First-principles data

Formula & Symmetry & System & Theory & Remark & Calculated band gap [eV] & measured \\
\hline
TaBe2 & Fd-3m & - & PBEsol & - & 0.00 & - \\
As₂Ga₇PSb₄ & R3m, no. 160 & - & HSE06 & - & 0.00 & - \\
anti-Ruddlesden–Popper As₂Ca₄O & - & - & HSE06 & - & 1.93 & - \\
Ga₂SeTe₂ & Imm2, no. 44 & - & r2SCAN & - & 1.48 & Ga2SeTe2 (defect zincblende, vacancies without long-range order, F-43m): band gap = 1.27 eV (optical transmission and reflectance) \\
C10H6N4O4 & Fmmm & at 1 GPa & HSE06+D3(BJ) & - & 3.03 & - \\
Ge₂SeTe & - & atomically thin sheet, uniaxial strain of -1.5% parallel to the shortest primitive vector & HSE12s & - & 0.75 & - \\
PO2 & Im-3 & - & HSE06+D3(BJ) & - & 4.87 & - \\
Pd₈STe & P-4, no. 81 & under +3% shear between [110] and [001] & HSE06 & - & 0.00 & - \\
Ag₂Al₄CuIr & P3m1, no. 156 & +1.5% (0001) biaxial strain & vdW-DF & - & 0.00 & - \\
CPb₃ & Cmme, no. 67 & - & HSE06 & - & 0.00 & - \\
Au₄HfZn & F-43m, no. 216 & lattice fixed to that of HfCu₄Zn & vdW-DF-C09 & - & 0.00 & - \\
C₃H₆N₈ & P-1, no. 2 & at 1 GPa & HSE06+D3(BJ) & - & 5.28 & - \\
Mn₄PbSi₃Sr₂ & Amm2, no. 38 & - & HSEsol & - & 0.00 & - \\
CuInS2 & Fdd2 & I-4 order & PBEsol & doubtful: it relaxed to a cell whose proportions differ from the given one's by over 8% & 0.02 & CuInS2 (phase not stated): band gap = 1.55 eV (77 K) \\
FeCo3Pd3 & Imm2 & at 12 GPa & v2-sregTM & - & 0.00 & - \\
NbCu8 & I4/mmm & - & LDA & - & 0.00 & - \\
Ta3Nb2Al6 & Cmmm & - & r2SCAN & - & 0.00 & - \\
chalcopyrite-type CuN₂P & - & +1.6% (100) biaxial strain & HSE06 & - & 3.37 & - \\
Hg₂MgSTe₂ & I-4m2, no. 119 & +1% (110) biaxial strain & B3PW91 & - & 1.23 & - \\
HgMg4S3Se2 & Imm2 & - & HSE06 & - & 2.81 & - \\
PtS₄Ta & P2/m, no. 10 & - & HSE06+D3(BJ) & - & 0.00 & - \\
ZrTi2Si2 & P4/mbm & - & WC & - & 0.00 & - \\
AlGa₃Na₄O₈ & P1, no. 1 & - & HSE06 & - & 4.92 & - \\
SSe₃SnZr & - & atomically thin sheet, -1% in-plane uniaxial strain perpendicular to the shortest lattice vector & HSE06 & - & 0.58 & - \\
Ga₅InP₂Sb₄ & P3m1, no. 156 & - & HSE06 & - & 0.00 & - \\
BaNiSe3 & P63/mmc & - & HISS & doubtful & 0.31 & - \\
NbRu3 & I4/mmm & - & HSE06 & - & 0.00 & NbRu3 (phase not stated): band gap = 0 eV (a metal, no gap) \\
AlB₂N₃ & Cmc2₁, no. 36 & - & HSEsol & - & 6.16 & - \\
infinite-layer CuO₂Sr & - & under biaxial strain of -3.6% in the (100) plane, other dimensions fixed & HSE06 & - & 0.00 & unstrained CuO2Sr (Cmcm): band gap = 1.42 eV (single crystal, 300 K, polarized absorption) \\
Pb3O4 & Pbam & +1% uniaxial strain along [100], other dimensions held & HSE06 & - & 2.08 & unstrained Pb3O4 (red lead, P42/mbc): band gap = 2.14 eV \\
GeO₆Sn₂Zn₃ & P4mm, no. 99 & at 2 GPa & DD-r2SCANH & - & 2.48 & - \\
C₆H₁₂N₂O₈ & P-1, no. 2 & at 2 GPa & HSE06+D3 & - & 5.70 & - \\